Relaxed structures from a DFT study of Co on Pb's site in PbZrO3 (Pbam)

They can include metastable forms and reference structures, such as a clean host or a free molecule. Learned potentials proposed many of the starting structures, and made any amorphous part.

A periodic cell (CoO48Pb15Zr16, charge -3), relaxed in DD-RSH-CAM:
80
Lattice="-5.9157 0 8.2202 5.9157 0 8.2202 0 11.8259 0" pbc="T T T"
O 0.204 2.663 1.949
O -0.084 5.788 1.881
Zr -1.427 7.341 2.037
O -0.132 8.866 2.118
O -0.14 11.565 2.114
Pb -1.089 10.227 3.789
O 1.555 4.09 4.025
Pb 1.9 7.399 4.03
O -1.253 1.512 4.126
Pb 1.144 1.794 4.116
O -1.632 7.56 4.113
O 1.286 10.215 4.091
Pb -1.93 4.441 4.368
O -3.022 5.913 5.778
O 2.864 5.922 5.828
O 0.236 2.738 6.098
Zr 1.463 4.462 6.149
O -0.115 5.767 6.064
Zr 1.55 10.4 6.103
O 2.979 11.78 6.073
Zr -1.519 1.395 6.18
Zr 4.369 1.463 6.153
O 3.074 2.987 6.236
Zr -1.375 7.368 6.166
O -3.125 8.7 6.24
O 2.815 8.75 6.186
Zr -4.308 10.399 6.187
O -2.94 11.817 6.178
O -2.697 3.146 6.26
O -0.084 8.869 6.338
O -0.035 11.729 6.338
Zr -4.52 4.373 6.43
O 4.632 1.182 8.217
O -1.208 1.653 8.217
Pb 1.206 1.795 8.221
Co -5.796 2.623 8.217
O 1.329 4.233 8.217
Pb -1.565 4.259 8.219
Pb 4.415 4.551 8.216
O -3.728 5.043 8.218
O -1.745 7.223 8.217
O 4.175 7.436 8.217
Pb -4.076 7.523 8.22
Pb 1.806 7.812 8.222
O 1.411 10.159 8.216
O -4.649 10.257 8.217
Pb -0.973 10.315 8.218
Pb 4.857 10.572 8.225
Zr -4.521 4.375 10.007
O -0.083 8.868 10.093
O -0.034 11.729 10.094
O 3.073 2.987 10.198
O -2.695 3.147 10.172
O -3.122 8.703 10.191
O 2.816 8.751 10.242
Zr -4.306 10.398 10.249
Zr -1.52 1.396 10.256
Zr 4.368 1.465 10.282
O 0.238 2.737 10.334
Zr 1.463 4.466 10.286
Zr -1.377 7.369 10.269
Zr 1.55 10.4 10.333
O -2.94 11.818 10.259
O -0.118 5.766 10.366
O 2.98 11.78 10.357
O 2.865 5.922 10.599
O -3.022 5.915 10.654
Pb -1.93 4.445 12.067
O -1.252 1.514 12.309
Pb 1.145 1.796 12.318
O -1.631 7.559 12.321
O 1.287 10.214 12.342
O 1.553 4.092 12.407
Pb 1.9 7.404 12.418
Pb -1.091 10.226 12.65
O -0.13 8.863 14.313
O -0.14 11.565 14.319
Zr -1.426 7.34 14.399
O 0.205 2.661 14.486
O -0.083 5.786 14.553

A periodic cell (CoO48Pb15Zr16, charge -3, net moment 2 μB), relaxed in DD-RSH-CAM with forces of up to 0.10 eV/Å left:
80
Lattice="-5.9157 0 8.2202 5.9157 0 8.2202 0 11.8259 0" pbc="T T T"
O -0.107 5.786 1.857
O 0.25 2.592 2.038
Zr -1.439 7.344 2.033
O -0.13 8.863 2.126
O -0.16 11.556 2.095
Pb -1.087 10.204 3.796
O 1.565 4.101 4.029
Pb 1.896 7.387 4.032
O -1.271 1.481 4.138
Pb 1.163 1.794 4.11
O -1.636 7.56 4.112
O 1.274 10.242 4.091
Pb -1.922 4.44 4.363
O -3.026 5.912 5.776
O 2.85 5.941 5.823
Zr 4.344 1.444 6.118
O 0.238 2.737 6.1
O -0.113 5.767 6.069
Zr 1.531 10.395 6.107
O 2.963 11.781 6.111
O -2.969 0.012 6.204
Zr -1.524 1.395 6.185
O 3.098 3 6.217
O -2.678 3.157 6.247
Zr 1.469 4.46 6.153
Zr -1.381 7.364 6.166
O -3.125 8.711 6.236
O 2.806 8.759 6.178
Zr -4.317 10.399 6.188
O -0.093 8.867 6.32
Zr -4.505 4.369 6.427
O -0.058 11.719 6.359
O 4.644 1.264 8.217
O -1.206 1.676 8.217
Pb 1.203 1.791 8.221
Co -5.537 2.426 8.217
O 1.327 4.222 8.217
Pb -1.583 4.27 8.219
Pb 4.499 4.614 8.214
O -3.767 5.121 8.218
O -1.743 7.23 8.217
Pb -4.079 7.53 8.22
O 4.175 7.526 8.218
Pb 1.803 7.816 8.222
O 1.39 10.147 8.216
O -4.664 10.265 8.217
Pb -0.994 10.318 8.219
Pb 4.841 10.562 8.222
Zr -4.507 4.371 10.01
O -0.091 8.866 10.111
O -0.058 11.719 10.073
O -2.969 0.014 10.231
O 3.098 3.001 10.215
O -2.677 3.159 10.185
O -3.121 8.714 10.195
Zr -4.315 10.398 10.248
Zr -1.525 1.396 10.251
Zr 4.343 1.445 10.317
O 0.24 2.736 10.332
Zr 1.469 4.464 10.281
Zr -1.383 7.365 10.271
O 2.807 8.761 10.253
Zr 1.531 10.395 10.328
O 2.962 11.783 10.32
O -0.116 5.766 10.362
O 2.85 5.943 10.605
O -3.027 5.915 10.658
Pb -1.923 4.444 12.073
O -1.27 1.483 12.296
Pb 1.164 1.796 12.324
O -1.634 7.559 12.323
O 1.275 10.241 12.342
O 1.565 4.101 12.403
Pb 1.897 7.389 12.415
Pb -1.089 10.204 12.643
O -0.13 8.861 14.307
O -0.16 11.556 14.338
O 0.25 2.591 14.395
Zr -1.439 7.343 14.404
O -0.107 5.785 14.578

A periodic cell (CoO48Pb15Zr16, charge -1), relaxed in DD-RSH-CAM with forces of up to 0.13 eV/Å left:
80
Lattice="-5.9157 0 8.2202 5.9157 0 8.2202 0 11.8259 0" pbc="T T T"
O 0.225 2.793 1.956
O -0.196 8.954 2.001
Zr 1.415 4.471 2.061
O -0.019 5.874 2.073
Zr -1.439 7.308 2.085
O -0.048 11.717 2.388
Pb 1.843 7.613 3.95
Pb -1.064 10.289 4.024
O -1.312 1.772 4.099
O 1.69 4.158 4.104
O -1.702 7.574 4.117
O 1.343 10.03 4.109
Pb 1.124 1.625 4.209
Pb -1.804 4.208 4.274
O -0.008 11.797 5.883
O -2.998 5.915 6.043
O 2.975 0.015 6.087
O 0.259 2.761 6.141
O -0.08 5.811 6.062
O 2.899 5.945 6.141
O -2.925 11.803 6.08
Zr -1.52 1.385 6.162
Zr 4.446 1.437 6.198
O -2.647 3.141 6.168
Zr 1.453 4.51 6.155
Zr -1.397 7.302 6.157
O -3.204 8.711 6.216
Zr 1.576 10.415 6.158
Zr -4.369 10.456 6.174
O 2.797 8.784 6.296
O -0.17 8.936 6.317
O 3.155 3.041 6.384
O 4.821 1.396 8.217
O -1.247 1.619 8.218
Pb 1.27 1.881 8.219
Co -5.611 2.749 8.217
Pb -1.804 4.092 8.22
O -4.276 4.22 8.217
O 1.406 4.269 8.216
Pb 4.161 4.359 8.22
O -1.73 7.458 8.217
O 4.272 7.51 8.216
Pb 1.881 7.639 8.228
Pb -4.087 7.653 8.227
Pb -1.076 10.003 8.218
Pb 4.776 9.988 8.229
O -4.648 10.232 8.217
O 1.246 10.372 8.216
O 3.158 3.045 10.048
O 2.804 8.791 10.122
O -0.164 8.931 10.109
Zr 4.447 1.435 10.235
O -3.2 8.713 10.218
O 2.973 0.018 10.343
Zr -1.52 1.384 10.274
O 0.262 2.761 10.291
O -2.645 3.143 10.265
Zr 1.452 4.511 10.278
O 2.894 5.951 10.274
Zr -1.398 7.304 10.279
Zr 1.574 10.416 10.28
Zr -4.369 10.456 10.263
O -0.083 5.809 10.37
O -2.998 5.914 10.388
O -2.929 11.807 10.356
O -0.007 11.799 10.545
Pb 1.123 1.626 12.227
Pb -1.807 4.217 12.16
O -1.309 1.774 12.335
O 1.691 4.161 12.328
O -1.7 7.575 12.317
O 1.346 10.03 12.324
Pb -1.065 10.284 12.426
Pb 1.836 7.608 12.511
O -0.044 11.72 14.044
Zr 1.417 4.47 14.373
O -0.013 5.879 14.356
Zr -1.439 7.308 14.354
O -0.198 8.957 14.422
O 0.225 2.794 14.478

A periodic cell (CoO48Pb15Zr16, charge -1, net moment 2 μB), relaxed in DD-RSH-CAM with forces of up to 0.11 eV/Å left:
80
Lattice="-5.9157 0 8.2202 5.9157 0 8.2202 0 11.8259 0" pbc="T T T"
O 0.267 2.747 2.022
O -0.196 8.963 2.006
Zr 1.426 4.494 2.067
O -0.026 5.874 2.072
Zr -1.438 7.321 2.09
O -0.058 11.716 2.391
Pb 1.851 7.626 3.974
Pb -1.069 10.288 4.023
O -1.351 1.753 4.098
O 1.707 4.172 4.098
O -1.699 7.588 4.119
O 1.341 10.031 4.108
Pb 1.115 1.632 4.162
Pb -1.781 4.184 4.267
O -0.023 11.786 5.884
O -2.992 5.926 6.039
O 2.965 0.006 6.078
O 0.255 2.763 6.114
O -0.067 5.823 6.058
O 2.889 5.965 6.113
O -2.949 11.824 6.11
Zr -1.518 1.384 6.165
Zr 4.411 1.419 6.19
O -2.642 3.143 6.171
Zr 1.457 4.503 6.152
Zr -1.395 7.303 6.153
O -3.2 8.719 6.221
Zr 1.557 10.41 6.161
Zr -4.373 10.456 6.176
O 2.793 8.784 6.296
O -0.171 8.937 6.317
O 3.164 3.052 6.385
O 4.784 1.306 8.219
O -1.228 1.623 8.218
Pb 1.256 1.877 8.216
Co -5.498 2.634 8.229
Pb -1.781 4.134 8.218
O 1.353 4.247 8.216
O -4.184 4.258 8.211
Pb 4.133 4.429 8.234
O -1.722 7.455 8.216
O 4.28 7.516 8.215
Pb -4.078 7.649 8.226
Pb 1.888 7.617 8.225
Pb -1.089 10.013 8.218
Pb 4.762 10.001 8.227
O -4.665 10.24 8.217
O 1.235 10.377 8.216
O 3.172 3.058 10.047
O 2.797 8.79 10.12
O -0.167 8.931 10.108
Zr 4.413 1.412 10.245
O -3.197 8.72 10.212
O -2.952 0.003 10.327
Zr -1.518 1.385 10.271
O 0.261 2.76 10.316
O -2.644 3.142 10.257
Zr 1.45 4.505 10.28
O 2.887 5.966 10.294
Zr -1.4 7.305 10.282
Zr 1.553 10.409 10.277
Zr -4.372 10.454 10.262
O 2.959 0.007 10.358
O -0.075 5.818 10.374
O -3 5.922 10.378
O -0.022 11.789 10.547
Pb -1.793 4.197 12.161
Pb 1.112 1.629 12.266
O -1.34 1.761 12.339
O 1.714 4.17 12.328
O -1.697 7.584 12.314
O 1.342 10.03 12.326
Pb -1.071 10.281 12.434
Pb 1.845 7.621 12.494
O -0.052 11.724 14.039
O 0.263 2.768 14.438
Zr 1.441 4.491 14.357
O -0.01 5.878 14.358
Zr -1.433 7.312 14.35
O -0.2 8.967 14.415

A periodic cell (CoO48Pb15Zr16, net moment 3 μB), relaxed in DD-RSH-CAM:
80
Lattice="-5.9157 0 8.2202 5.9157 0 8.2202 0 11.8259 0" pbc="T T T"
O 0.195 2.839 1.942
O 0.022 5.91 1.991
O -0.205 8.979 2.018
Zr 1.439 4.475 2.088
Zr -1.398 7.329 2.085
O -0.013 11.783 2.432
O -1.283 1.746 4.108
Pb -1.793 4.069 4.071
O 1.732 4.448 4.11
O -1.741 7.368 4.116
Pb 1.806 7.739 4.057
O 1.334 10.066 4.112
Pb -1.075 10.328 4.136
Pb 1.101 1.456 4.228
O 0.011 0 5.811
O -2.711 3.111 6.089
O 3.169 3.052 6.096
Zr 1.414 4.481 6.14
O -3.183 8.733 6.121
O -2.936 11.809 6.081
O 2.956 11.824 6.082
Zr -1.569 1.433 6.19
Zr 4.407 1.401 6.175
O 0.242 2.795 6.189
O -0.002 5.898 6.242
Zr -1.406 7.324 6.154
O 2.753 8.721 6.157
O -0.215 9.001 6.198
Zr -4.373 10.425 6.19
Zr 1.563 10.378 6.182
O -2.963 5.914 6.519
O 2.974 5.88 6.514
O 4.734 1.428 8.216
O -1.218 1.481 8.218
Pb 1.168 1.807 8.22
Co -5.381 2.47 8.215
O -4.261 4.126 8.216
O 1.652 4.144 8.216
Pb -1.878 4.383 8.233
Pb 3.999 4.503 8.223
Pb -4.04 7.407 8.235
Pb 1.884 7.441 8.228
O 4.295 7.625 8.216
O -1.643 7.67 8.217
Pb -1.151 9.994 8.219
Pb 4.785 9.977 8.224
O -4.697 10.341 8.216
O 1.218 10.349 8.216
O -2.962 5.911 9.903
O 2.971 5.883 9.913
Zr -1.567 1.429 10.247
O 0.24 2.799 10.241
O -0.005 5.896 10.186
O -0.214 8.997 10.229
Zr -4.376 10.428 10.247
Zr 4.408 1.397 10.259
O -2.708 3.116 10.337
O 3.171 3.056 10.331
Zr 1.412 4.477 10.296
Zr -1.404 7.328 10.284
O -3.189 8.725 10.305
O 2.753 8.72 10.266
Zr 1.561 10.38 10.255
O 2.956 11.824 10.347
O -2.937 11.809 10.35
O 0.012 0.003 10.618
Pb 1.099 1.456 12.22
O -1.284 1.749 12.324
O 1.731 4.448 12.322
O -1.744 7.368 12.317
O 1.333 10.066 12.32
Pb -1.072 10.327 12.321
Pb -1.793 4.074 12.368
Pb 1.807 7.739 12.396
O -0.011 11.785 13.993
Zr 1.444 4.48 14.348
O 0.021 5.909 14.436
Zr -1.399 7.326 14.353
O -0.206 8.982 14.405
O 0.198 2.836 14.487
